Calculated properties

CdPbI4 in P3m1, no. 156
functional: PBEsol+D3
V/N: 36.7 A^3/atom

cubic aluminum antimonide, -0.8% biaxial strain in the (001) plane
functional: PBEsol+D3(BJ)-ATM
V/N: 28.2 A^3/atom
experiment: unstrained AlSb (F-43m): volume = 28.86 Å³/atom (diffraction)